Simulation summary

Calculations on hafnium zirconium rhenium silicide (HfZrRe2Si2) in Amm2 (-2.25% uniaxial deformation along [100], cell otherwise fixed) with PBE yield a DOS near E_F (about ±0.4 eV) of 0.248 states/eV per atom, an E_strained − E_unstrained of 8.636 meV atom⁻¹ and a uniaxial stress (tension positive) of -7.780 GPa.
Calculations on argutite (GeO2) (under 6 GPa pressure) with PBEsol yield a unit cell dimension a of 4.381 Å, a lattice parameter c of 2.875 Å, a theoretical density of 6.299 g/cm3, a ⟨d_NN⟩ of 1.876 Å, a minimum first-shell distance around O of 1.876 Å and a longest O bond length in the first coordination shell of 1.892 Å. In experiments on GeO2 (rutile, P42/mnm) at ambient pressure, a = 4.403, c = 2.865 Å. In experiments on GeO2 (α, tetragonal, P42/mnm) at ambient pressure, the density is 6.239 g/cm³ (293 K).
Calculations on platinum silicide (Pt7Si4) in Imm2 (under biaxial strain of +0.5% in the (100) plane) with PET-OMat-S (machine-learned potential) yield an average volume per atom of 15.1 A^3/atom.
With PET-OMAD-S (machine-learned potential), we obtain for ZrGeO4 in Cmmm (+3% uniaxial deformation along [100]) an E_strained − E_unstrained of 9.958 meV atom⁻¹ and a uniaxial stress (tension positive) of 9.432 GPa.
Calculations on HfGeO4 in Cmmm with SCAN yield a theoretical VBM–CBM gap of 2.15 eV.
With TPSS, we obtain for Ag2CuSn intermetallic in Pmm2 (-1% uniaxial deformation along [001]) a DOS near E_F (about ±0.2 eV) of 0.263 states/eV per atom.
Calculations on tin platinum sulfide (SnPt2S6) in P-3m1 (under biaxial strain of -1% in the (0001) plane) with PBE+D3(BJ) yield an ε_⊥ (normal to the (0001) plane) of 1.485 %.
Calculations on CaSrSb4O12 in P-31m with MACE-MPA-0 (machine-learned potential) yield a K_0 of 94 GPa.
Calculations on zirconium vanadium ruthenium silicide (Zr2VRu3Si3) in Amm2 (under biaxial strain of +1% in the (001) plane) with SevenNet-0 (machine-learned potential) yield an E_strained − E_unstrained of 1.801 meV atom⁻¹ and an avg. in-plane stress (+ = tension) of 1.864 GPa.
With optB88-vdW, we obtain for tungsten molybdenum nitride (WMo2N3) in Cmc2_1 (under 5 GPa pressure) a DOS near E_F (about ±0.4 eV) of 0.466 states/eV per atom.
With PBE, we obtain for cadmium zinc sulfide (CdZnS2) in P3m1 (remark: without LO-TO splitting) a highest phonon wavenumber at q = 0 (without LO–TO splitting) of 321 cm^-1.
With LDA, we obtain for C54 TiSi2 in Fddd a unit cell dimension a of 4.733 Å, a b of 8.136 Å, a lattice parameter c of 8.456 Å, a theoretical density of 4.244 g/cm3, a ⟨d_NN⟩ of 2.511 Å and a minimum first-shell distance around Ti of 2.521 Å. Experiment gives it a = 4.8, b = 8.268, c = 8.552 Å (diffraction, on the paper's own axes) and a density of 4.04 g/cm³ (C54).
With SevenNet-0 (machine-learned potential), we obtain for wurtzite GaN in P6_3mc (under biaxial strain of +1.2% in the (0001) plane) an average volume per atom of 11.9 A^3/atom. Experiment gives unstrained GaN (P63mc) a volume of 11.52 Å³/atom (diffraction).
With r2SCAN, we obtain for a free-standing 2D crystal of GeSb2STe3 (in-plane uniaxial ε = +1.5%, ⊥ shortest lattice translation) an E_strained − E_unstrained of 0.751 meV atom⁻¹ and a 2D uniaxial stress σ (positive in tension) of 0.811 N/m.
Calculations on tin scandium telluride (SnSc2Te4) in R-3m with rVV10 yield a lowest optical-branch frequency at the BZ center (negative for an imaginary mode) of 39.41 cm^-1.
With PBE, we obtain for AlAu intermetallic in R-3m a lowest optical-branch frequency at the BZ center (negative for an imaginary mode) of 141.8 cm^-1.
Calculations on barium lead zirconium oxide (BaPbZr2O6) in Cm with SevenNet-l3i5 (machine-learned potential) yield a ΔE_f of -2.82 eV/atom.
With mBJ, we obtain for copper cobalt tin sulfide (Cu2CoSnS4) in Fmm2 a net magnetization of 0.00 μ_B/atom.
With HSE06@PBE, we obtain for a free-standing 2D crystal of InGe2SbS5 (biaxial strain ε_∥ = +3.6%) (remark: doubtful) an ionization energy of 6.07 eV.
Calculations on a free-standing 2D crystal of lead iodide (PbI2) with PBE0@PBE yield a theoretical VBM–CBM gap of 3.95 eV.
Calculations on Sn7SiC8 in P3m1 with rSCAN (remark: doubtful: it includes the strain energy of another functional's geometry) yield a ΔE_f of 1.05 eV/atom.
With GLLB-SC, we obtain for scandium copper indium oxide (ScCu2InO4) in C2/m (+1.5% uniaxial deformation along [001], cell otherwise fixed) a theoretical smallest direct gap of 2.846 eV.
Calculations on FeCu in R-3m with EAM (force field) yield an average volume per atom of 11.8 A^3/atom.
Calculations on PtIrGeSi in Pm (+3% biaxial strain parallel to (001), zero out-of-plane strain) with BLYP yield a DOS near E_F (about ±0.2 eV) of 0.192 states/eV per atom.